We ran PET-OMat-S (machine-learned potential) on FeTe$_{4}$Ti$_{2}$ (space group #12) and found that its frequency of the lowest Γ-point optical mode (negative values denote imaginary frequencies) is 58.26 cm⁻¹.
We ran r²SCAN on PbSnV$_{6}$ (space group #200) (using the V$_{6}$AlSn cell parameters) and found that its bulk modulus B is 221 GPa.
We ran HSE06 on Co$_{3}$Ga$_{6}$Ni$_{2}$Rh (space group #139) (using the RhCo$_{3}$Ni$_{2}$Al$_{6}$ cell parameters) (remark: doubtful) and found that its maximum spin magnetic moment on a single atom is 1.582 Bohr magnetons.
We ran HSE06 on BeCdPb$_{2}$Se$_{4}$ (space group #156) and found that its calculated lowest direct bandgap is 1.558 eV.
We ran r²SCAN on NbNi$_{7}$ (space group #187) and found that its cell volume per atom is 11.2 Å^3/atom.
When Al$_{5}$As$_{2}$NSb$_{2}$ (space group #160) (using the Ga$_{5}$NAs$_{2}$Sb$_{2}$ cell parameters) is calculated with GGA-PBEsol, the electronic density of states near the Fermi level (within about 0.2 eV) is 0.120 states/eV per atom.
In experiments on Se2Ta (P63/mmc), the volume is 21.67 Å³/atom (diffraction). When 4Hb-Se$_{2}$Ta (space group #194) is calculated with rev-vdW-DF2, the cell volume per atom is 21.7 Å^3/atom.
We ran LDA on Se$_{6}$Sn$_{2}$Zr (space group #164) (remark: doubtful: it includes the strain energy of another functional's geometry) and found that its formation energy is -0.65 eV atom⁻¹.
When V$_{2}$W$_{7}$ (space group #164) is calculated with RPA@r2SCAN, the formation energy is -0.07 eV atom⁻¹.
When SnIBr2 (space group C2/m) (-1% biaxial strain in the (001) plane) is calculated with HSE06+D3, the cell volume per atom is 46.2 Å^3/atom.
We ran PET-OMAD-S (machine-learned potential) on As$_{3}$BaW (space group #12) and found that its cell volume per atom is 28.0 Å^3/atom.
When O$_{2}$SnZn (space group #11) is calculated with HSE06@PBE, the calculated energy band gap is 1.61 eV.
We ran GGA-PBEsol on NiPtTiZn (space group #119) and found that its calculated energy band gap is 0.00 eV.
We ran PBEsol+DMFT on BiFe$_{2}$Pd$_{9}$ (space group #139) (I4/mmm-ordered, unlike-pair fraction 67%) (remark: not the ground state) and found that its largest screened d-shell local moment in the paramagnetic phase is 3.053 Bohr magnetons and its maximum instantaneous local moment of a d shell is 3.147 Bohr magnetons.
When Co$_{5}$Ta$_{3}$ (space group #65) is calculated with GGA-PBEsol, the electronic density of states near the Fermi level (within about 0.2 eV) is 0.930 states/eV per atom.
We ran r²SCAN on CHf$_{2}$Mg (space group #160) and found that its formation energy is -0.55 eV atom⁻¹.
We ran r²SCAN on Pb3Sn2Se2Te3 (space group C2/m) and found that its cell volume per atom is 31.6 Å^3/atom.
When CCdSc$_{2}$Sn (space group #123) is calculated with GGA-PBEsol, the mass density is 6.072 g/cm3, the average nearest-neighbor distance is 2.430 Å, the lattice parameter along the a axis is 4.522 Å and the length of lattice vector c is 4.454 Å.
When CaMgTi2O6 (space group Pmn21) is calculated with MACE-MPA-0 (machine-learned potential), the formation energy is -3.14 eV atom⁻¹.
When CuPdTi (space group #191) is calculated with r²SCAN, the electronic density of states near the Fermi level (within about 0.4 eV) is 0.957 states/eV per atom.
Measurements on Ca3OSi (Pnma) find a volume of 20.98 Å³/atom (diffraction). When Ca$_{3}$OSi (space group #62) is calculated with vdW-DF2, the cell volume per atom is 21.8 Å^3/atom.
We ran PET-OMat-S (machine-learned potential) on Lu$_{2}$S$_{3}$ (space group #62) (+2% [001] uniaxial strain, lateral dimensions fixed) and found that its strain energy per atom is 2.604 meV/atom and its σ$_{uniaxial}$ (tensile > 0) is 1.994 GPa.
When Cs2KHfOF5 (space group I4mm) is calculated with SevenNet-l3i5+D3(BJ) (machine-learned potential), the cell volume per atom is 20.3 Å^3/atom.
Measurements on unstrained V2O3 (phase not stated) find a band gap of 0.66 eV (low-temperature insulating phase). We ran GGA-PBEsol on corundum-type V2O3 (space group R-3c) (+1% biaxial strain in the (11-20) plane) and found that its calculated energy band gap is 0.00 eV.